Simulation summary

According to HSE06@PBE, monoclinic AlGaS3 (C2/m) has a computed band gap of 1.79 eV.

According to GGA-PBEsol, zinc blende GaSb (remark: doubtful: the gap is so narrow that the bands may be crossed or inverted) has a computed band gap of 0.07 eV. As measured, GaSb (F-43m) has a band gap of 0.73 eV (zinc blende, 300 K, direct).

According to HSE06@PBE, the (1 1 0) surface of orthorhombic ordered Si1.5Ge0.5C (C2221) (4.5-Å-thick slab) (remark: doubtful: the gap is so narrow that the bands may be crossed or inverted) has a computed band gap of 0.13 eV.

At the r²SCAN+D3(BJ) level, CdCl2-type CdBr2 (R-3m) shows a computed band gap of 3.45 eV. In experiments on it, the band gap is 4.5 eV.

At the GGA-PBE level, the (0001) surface of hexagonal SnMg3 (P63/mmc) (5.1-Å-thick slab) shows a computed band gap of 0.00 eV.

At the HSEsol level, the (11-20) surface of rhombohedral ZnAlInO4 (R3m) (6.6-Å-thick slab) shows a computed band gap of 3.18 eV.

According to HSE06@PBE, the (11-20) surface of rhombohedral NbLiO3 (R3c) (7.8-Å-thick slab) has a computed band gap of 4.92 eV. In the lab, bulk NbLiO3 (R3c) shows an optical gap of 3.78 eV (single crystal, indirect, non-reduced crystal, optical absorption).

At the HSE06@PBE level, monoclinic Ga2S3 (Cc) shows a computed band gap of 2.77 eV. Experiment gives it an optical gap of 3.44 eV (α, monoclinic).

At the HSE level, the (11-20) surface of wurtzite InN (5.3-Å-thick slab) shows a computed band gap of 1.30 eV. Measurements on bulk InN (wurtzite, P63mc) find a band gap of 0.7 eV (298 K, approximate).

At the r²SCAN level, rhombohedral ordered PbS0.5Se0.25Te0.25 (R3m) shows a computed band gap of 0.81 eV.

According to GGA-PBE, monoclinic Sc5YN6 (C2/m) (remark: doubtful: the gap is so narrow that the bands may be crossed or inverted) has a computed band gap of 0.02 eV.

According to HSE06@PBE, the (100) surface of Ga2AlAs3 (Imm2) (10.1 Å film) has a computed band gap of 1.41 eV.

At the LDA level, the (0 0 1) surface of orthorhombic VZrP (Pnma) (7.8-Å-thick slab) shows a computed band gap of 0.00 eV.

According to GGA-PBEsol, the (0 1 0) surface of monoclinic GaCuSSe (Cc) (7.7-Å-thick slab) has a computed band gap of 1.30 eV. As measured, bulk GaCuSSe (I-42d) has a band gap of 2.08 eV (experimental value quoted from Samanta).

According to PBE+D3(BJ), monoclinic Ga3In3Se2Te4 (Cm) has a computed band gap of 0.40 eV.

At the revTPSS level, a sheet of C (R-3m) (5 layers) shows a computed band gap of 0.00 eV. Experiment gives C (graphene, P6/mmm) a band gap of 0.26 eV (monolayer, film, epitaxial graphene on SiC, substrate-induced gap).

According to PBE0, rhombohedral AlLaO3 has a computed band gap of 6.29 eV. When AlLaO3 (R-3c) is measured, the band gap is 5.6 eV (single crystal, optical measurement).

According to LDA, the (11-20) surface of rhombohedral SrBaPI (R3m) (6.9-Å-thick slab) has a computed band gap of 0.60 eV.

According to GGA-PBEsol, the (10-10) surface of trigonal Zr2HfCN2 (P-3m1) (5.6-Å-thick slab) has a computed band gap of 0.00 eV.

At the HSE level, a (10-10) film of CrTe (about 10 Å thick, with S for the outermost Te) shows a computed band gap of 0.00 eV.

According to LDA, the (1 1 0) surface of orthorhombic NiCoMo2 (Pmmm) (8.6-Å-thick slab) has a computed band gap of 0.00 eV.

At the WC level, the (0 0 1) surface of C54 TiSi2 (Fddd) (10.7-Å-thick slab) shows a computed band gap of 0.00 eV. When bulk TiSi2 (face-centred orthorhombic, Fddd) is measured, the band gap is 0 eV (a metal, no gap).

According to LDA, the (1 0 0) surface of orthorhombic HgSO4 (Pmn21) (16.4-Å-thick slab) has a computed band gap of 1.39 eV. As measured, bulk HgSO4 (Pmn21) has a band gap of 4.13 eV (298 K, UV-Vis-NIR transmittance).

According to GGA-PBEsol, rhombohedral ordered Sn0.125Ge0.375Si0.5C (R3m) has a computed band gap of 1.19 eV.

According to GGA-PBEsol, a (001) film of CuAg (thickness ≈ 9 Å) has a computed band gap of 0.00 eV.

According to GGA-PBE, a (001) film of PtGa (about 8 Å thick, with In for the outermost Pt) has a computed band gap of 0.00 eV.

According to LDA, stishovite (SiO2) has a computed band gap of 5.28 eV. When it is measured, the optical gap is 8.75 eV (single crystal, 290 K, optical absorption threshold).

According to HSEsol, the (11-20) surface of rhombohedral ordered AlP0.2As0.8 (R3m) (8.0-Å-thick slab) has a computed band gap of 1.84 eV.

According to GGA-PBE, orthorhombic ordered Ga0.6Al0.4P0.8As0.2 (Imm2) has a computed band gap of 1.41 eV.

At the PW91 level, the (0 0 1) surface of MnP-type MoAs (12.8-Å-thick slab) shows a computed band gap of 0.00 eV.

According to HSE06@PBE, the (11-20) surface of trigonal HgCd2S2Se (P3m1) (6.4-Å-thick slab) has a computed band gap of 2.11 eV.

At the PBE0@PBE level, a sheet of 24H-CdI2 (P3m1) (2 layers) shows a computed band gap of 3.98 eV. Experiment gives bulk CdI2 (phase not stated) a band gap of 3.1 eV (bulk).